Computed values

When Zr₂VRu₃Si₃ (space group Amm2) (-3% uniaxial deformation along [100]) is calculated with PET-OMat-S (machine-learned potential), the volume is 15.1 Å³ per atom.

When BeBrCl (space group Ima2) (-1% uniaxial strain along [001]) is calculated with PBE+D3(BJ), the volume is 24.3 Å³ per atom.

When ordered Zr₀.₅Ti₀.₅O₂ (space group P2₁/m) is calculated with MACE-MPA-0+D3(BJ) (machine-learned potential), the volume is 11.0 Å³ per atom.

Experimentally, unstrained BiTe (P-3m1) has a volume of 33.94 Å³/atom (diffraction). When tsumoite (bismuth monotelluride) (+2.4% (0001) biaxial strain) is calculated with PBE+D3(BJ), the volume is 34.4 Å³ per atom.

We ran MACE-MPA-0 (machine-learned potential) on HfNbO₄ (space group P4̄m2) (-3% uniaxial deformation along [100]) and found that its volume is 11.0 Å³ per atom.

Experiment gives unstrained MnF2 (P42/mnm) a volume of 13.10 Å³/atom (diffraction). We ran LDA+U on rutile-type manganese(II) fluoride (+3.6% (001) biaxial strain) (remark: not the ground state) and found that its volume is 13.0 Å³ per atom.

We ran rigid-ion Morse (force field) on titanium orthosilicate (space group P2) (pressurized to 5 GPa) and found that its volume is 14.5 Å³ per atom.

When LiCa₃MgB₃N₆ (space group R3̄m) (+3.6% (0001) biaxial strain) is calculated with DFT-PBEsol, the volume is 12.4 Å³ per atom.

We ran PET-MAD-S 1.6 (machine-learned potential) on InGaAl2N4 (space group P3m1) and found that its volume is 11.9 Å³ per atom.

Measurements on NbC (Fm-3m) at ambient pressure find a volume of 11.16 Å³/atom (diffraction). When NbC (space group P63/mmc) (at 10 GPa) is calculated with DFT-PBE, the volume is 11.5 Å³ per atom.

When BaCaTi₂O₆ (space group P4/mmm) is calculated with PET-OMat-S+D3(BJ) (machine-learned potential), the volume is 12.2 Å³ per atom.

When RuCoSi₄ (space group P4/mmm) is calculated with DFT-r2SCAN, the volume is 13.6 Å³ per atom.